Calculated properties

sodium-doped Cu2O with a dopant concentration of 10^19.6 cm⁻³, annealed at 550 °C after growth at 1100 °C, an anion share of 1 and a hydrogen partial pressure of 10^−0.5 bar by our DFT code (r2SCAN) (remark: hydrogen from H2 or its compound with the anion, whichever gives it the lower chemical potential) -> acceptor transition level relative to the VBM 0.145 eV
Si(111) with mixed Br/Cl/NC termination (1/3 ML each) by PBEsol -> reaction energy for surface grafting -0.530 eV per site
Li-doped ZnSe (10^18 cm⁻³) grown at 1000 °C with an anion share of 1 by VASP (PBEsol with hybrid band edges) -> log₁₀(p/cm⁻³) 17.13, dopant chemical potential relative to saturation -0.624 eV
CaGaI3 (space group Cmcm, #63) by r2SCAN+rVV10 -> calculated density 4.42 g/cm³, crystal binding energy relative to isolated atoms 3.12 eV per atom
Nb4Ni3Si4 (space group Pm, #6) by r2SCAN -> total magnetic moment per atom 0.00 μB/atom
CoSn-type RhPb, (10-10)-oriented surface by PBE -> surface energy σ 0.87 J m-2
Y4Ni4I (space group Immm, #71) by r2SCAN+rVV10 -> heat of formation -0.46 eV per atom
BaMg2Pb2 (space group I4/mmm, #139), (112)-oriented surface by r2SCAN -> workfunction 3.66 eV
alpha-LiGaO2 (space group R-3m) by DD-r2SCANH with spin-orbit coupling -> calculated band gap 7.52 eV [experiment: LiGaO2 (Pna21): band gap 5.6 eV (powder, optical band gap)]
Ba(BrO3)2 (space group C2/c, #15) by r2SCAN -> atomic volume 18.2 Å3/atom [experiment: volume 17.99 Å³/atom (diffraction)]
Ba2Ca2Bi2O (space group I4/mmm, #139) by HSE06 -> calculated band gap 0.86 eV
Li2Cu3Ge (space group R-3m), (0001) surface by r2SCAN -> surface energy σ 0.94 J m-2
PbTm2S4 (space group Pnma) by r2SCAN -> calculated density 6.71 g/cm³, decomposition energy (negative if stable) -8 meV/atom
Si: silicon with 1 H added and 2 Si removed, in charge state −1, structure 535d73 by our DFT code (PBEsol) -> E − E_initial -0.55 eV
BaBe3O4 (space group P-62c, #190) by r2SCAN -> calculated density 4.39 g/cm³, crystal binding energy relative to isolated atoms 6.04 eV per atom
YZr3AlGe3 (space group Pmm2, #25) by r2SCAN -> heat of formation -0.80 eV per atom
CaSbO2I (space group Cmcm, #63) by PBEsol -> atomic volume 19.9 Å3/atom
BaIr2Al2 (space group P4/nmm, #129) by r2SCAN -> total magnetic moment per atom 0.00 μB/atom
CsBa2NbO5 (space group I4/mcm, #140) by r2SCAN -> atomic volume 19.8 Å3/atom
ThNF (space group R-3m, #166), (0001)-oriented surface by HSE06, with the vacuum from r2SCAN+rVV10 -> IP_HSE06 4.64 eV, EA (HSE06, most stable surface) 1.36 eV
ThW2O8 (space group I-4, #82) by r2SCAN -> effective hole mass mh* along the direction of largest mass 7.53 m0, VB1–VB2 splitting at the VBM 0.22 eV, smallest splitting between the lowest and next conduction bands near the conduction band minimum 0.38 eV, closest approach in energy of the top valence band to the next lower band around the VBM 0.00 eV
MoB2P4 (space group R3m, #160), (01-12)-oriented surface by r2SCAN (remark: may be polar) -> surface energy σ 1.97 J m-2
ScRh3C (space group Pm-3m) by r2SCAN -> calculated density 9.01 g/cm³, decomposition energy (negative if stable) 75 meV/atom, crystal binding energy relative to isolated atoms 6.14 eV per atom, N(EF) 0.09 per eV per atom
zeolitic SiO2 (IZA code LAU) under 1 bar at 270 K by PBE-D3(BJ) -> lattice energy relative to the quartz form 11.5 kJ/mol per T
Na2SnO3 (space group C2/m, #12) by r2SCAN+rVV10 -> atomic volume 11.8 Å3/atom
NaTl3OBr2 (space group Imm2), (051) surface by rev-vdW-DF2 -> surface energy σ 0.15 J m-2
CeRh2 (space group Fd-3m, #227) by PBE -> calculated density 10.61 g/cm³, decomposition energy (negative if stable) -46 meV/atom, crystal binding energy relative to isolated atoms 5.98 eV per atom, N(EF) 1.71 per eV per atom
BaSr2Pd3 (space group Cmcm, #63) by r2SCAN+rVV10 -> calculated density 6.32 g/cm³, crystal binding energy relative to isolated atoms 3.81 eV per atom, N(EF) 0.161 per eV per atom
B2 ScPd by PBE -> atomic volume 18.2 Å3/atom [experiment: volume 17.69 Å³/atom (diffraction)]
γ-TiAl by PBE -> atomic volume 16.2 Å3/atom
CsInSiO4 (space group Imm2, #44) by r2SCAN+rVV10, averaged at 300 K -> direction-averaged hole mass 4.13 m0
LaRh (space group Cmcm) by PBEsol -> calculated density 8.88 g/cm³, N(EF) 0.45 per eV per atom